1. PtTe in #166: vdW-DF-cx atomic volume 23 Å^3/atom [observed: volume = 22.65 Å³/atom (diffraction)]
2. Li2NiO2 in P-3m1: HSE06 (remark: the magnetic order is undecided) net magnetization 0.0 μB per atom